cubic Ba2 Mg1 S6 U1 (space group #225)
functional: MGGAC
computed min. direct gap: 0.578 eV

orthorhombic Ge2 O8 Si1 Sn1 (space group #47), +1% uniaxial strain along [001]
functional: GW (G0W0 from PBEsol)
computed min. direct gap: 3.677 eV

La2Zr2SiO9 (space group C2/m)
functional: GW (G0W0 from r2SCAN)
computed min. direct gap: 5.989 eV

monoclinic S2 Sb1 (space group #12), started as C2/m
functional: B1WC
computed min. direct gap: 2.137 eV

tetragonal Ba5 O1 Sb2 Te1 (space group #123)
functional: r2SCAN0
computed min. direct gap: 1.896 eV

rhombohedral Ge1 S7 Se1 Sn3 (space group #160), on the lattice of HfSn3S7Se
functional: DFT-HSE06
computed min. direct gap: 1.654 eV

monoclinic Cl1 Rh1 Te1 (space group #12), +1.2% shear strain between [001] and [010]
functional: r2SCAN+rVV10
computed min. direct gap: 0.989 eV
measured: unstrained Cl1 Rh1 Te1 (C2/m): band gap 0.7 eV (295 K, transmission EELS excitation onset)

wurtzite CdS (space group P63mc), +0.5% uniaxial strain along [1-100]
functional: DFT-HSE06
computed min. direct gap: 2.185 eV
hole effective mass (harmonic mean over directions): 0.407 m₀
strain energy Es: 0.074 meV/atom
applied uniaxial stress (σ > 0 for tension): 0.264 GPa
measured: unstrained CdS (P63mc): hole mass 0.8 m_e (300 K); unstrained CdS (greenockite, P63mc): band gap 2.4 eV

trigonal Bi1 Br6 Ca1 Cs1 (space group #163)
functional: DFT-HSE06
computed min. direct gap: 4.627 eV

triclinic C6H5FN2 (space group #2)
functional: DSH
computed min. direct gap: 6.375 eV

monoclinic ordered In0.5Al0.5Te (space group #8), +3% uniaxial strain along [100], other dimensions held
functional: DFT-r2SCAN
computed min. direct gap: 0.972 eV

HCl (space group Pnma), at 1.5 GPa
functional: DFT-HSE06
computed min. direct gap: 7.331 eV

rhombohedral Ag2 Cl6 Na1 Sc1 (space group #146), at 6 GPa
functional: DFT-HSE06
computed min. direct gap: 4.633 eV

monoclinic Br2 H2 Si1 (space group #15), at 6 GPa
functional: HSE06+D3
computed min. direct gap: 5.809 eV

orthorhombic Cd3 S1 Te2 (space group #44)
functional: r2SCAN0
computed min. direct gap: 2.376 eV

chalcopyrite CuAlS2 (space group I-42d), +2% biaxial strain in the (110) plane, other dimensions held
functional: DFT-HSE06
computed min. direct gap: 2.986 eV
median optical transition energy E_med: 7.735 eV
measured: unstrained CuAlS2 (I-42d): band gap 3.4 eV

triclinic C12H10P2Te2 (space group #1), at 6 GPa
functional: HSE06+D3(BJ)
computed min. direct gap: 1.055 eV

hexagonal Hf1 S1 Se1 (space group #186)
functional: QSGW
computed min. direct gap: 2.840 eV

tetragonal Ag1 Al1 Si1 Te4 (space group #82)
functional: DFT-HSE06
computed min. direct gap: 2.478 eV
hole effective mass (harmonic mean over directions): 0.343 m₀

monoclinic Al6 As6 Bi1 In2 Sb1 (space group #8), +4.5% shear strain between [100] and [010]
functional: DFT-HSE06
computed min. direct gap: 0.711 eV
strain energy Es: 4.867 meV/atom
stress in shear: 1.328 GPa

rhombohedral Cd2 S5 Sn3 (space group #160)
functional: EV93
computed min. direct gap: 1.081 eV

tetragonal As4 Cd1 Ge2 Zn1 (space group #82), +1.6% uniaxial strain along [001]
functional: TPSSh
computed min. direct gap: 0.558 eV

trigonal Mg1 Pb1 S2 (space group #156)
functional: HSE06@PBE
computed min. direct gap: 2.325 eV

1T-TiS2 (space group P-3m1), +2% uniaxial strain along [0001]
functional: HSE06+D3(BJ)
computed min. direct gap: 1.149 eV